* Au2La3Si3 (Cmcm): r2SCAN meta-GGA average volume per atom 24.2 Å³ per atom
* Rb3HBrCl (P21/m): r2SCAN+rVV10 average volume per atom 34.0 Å³ per atom
* Li5BrCl4 (C2/m): r2SCAN meta-GGA average volume per atom 17.5 Å³ per atom
* In4PtPd3 (R-3m): r2SCAN meta-GGA average volume per atom 17.5 Å³ per atom
* SnAgTl2Te4 (C2): r2SCAN+rVV10 average volume per atom 33.3 Å³ per atom
* Al4PdRuNi2 (R-3m): r2SCAN meta-GGA average volume per atom 12.8 Å³ per atom
* Ac4Al3VO12 (Im-3m): r2SCAN+U average volume per atom 11.8 Å³ per atom
* In2BaAs2 (R-3m): r2SCAN+rVV10 average volume per atom 29.9 Å³ per atom
* BiNi2Hf2 (P4/mbm): r2SCAN meta-GGA average volume per atom 17.5 Å³ per atom
* TiNp3Li4S8 (R-3m): r2SCAN meta-GGA average volume per atom 20.3 Å³ per atom
* PuAgSr2O6 (C2/m): r2SCAN+U average volume per atom 15.0 Å³ per atom
* ZrBaGe2O7 (C2): r2SCAN meta-GGA average volume per atom 14.5 Å³ per atom
* Ra2Cr2Ti4O13 (C2/m): r2SCAN+U average volume per atom 12.9 Å³ per atom
* K2ThB2O6 (R-3m): r2SCAN meta-GGA average volume per atom 14.7 Å³ per atom
* Zr4InGa (P4/mcc): r2SCAN meta-GGA average volume per atom 21.7 Å³ per atom
* Ga2Ag4La (Cmmm): r2SCAN meta-GGA average volume per atom 20.0 Å³ per atom
* SnRbICl2 (P2_1/m): r2SCAN+rVV10 average volume per atom 34.8 Å³ per atom
* SmLiS2 (R-3m): r2SCAN meta-GGA average volume per atom 21.5 Å³ per atom
* MgTl2NaBr5 (Cmc2_1): r2SCAN+rVV10 average volume per atom 30.5 Å³ per atom
* ZrSeI (Pmmn): r2SCAN+rVV10 average volume per atom 28.9 Å³ per atom
* PbKRbBr4 (I4mm): r2SCAN+rVV10 average volume per atom 41.1 Å³ per atom
* Rb2SbBr6 (Fm-3m): r2SCAN+rVV10 average volume per atom 33.2 Å³ per atom; vs expt.: Rb2SbBr6 (I41/amd): volume = 34.54 Å³/atom (diffraction)
* WGd3B7 (Cmcm): r2SCAN meta-GGA average volume per atom 12.2 Å³ per atom
* Sc3AuC2 (P63/mmc): r2SCAN meta-GGA average volume per atom 15.6 Å³ per atom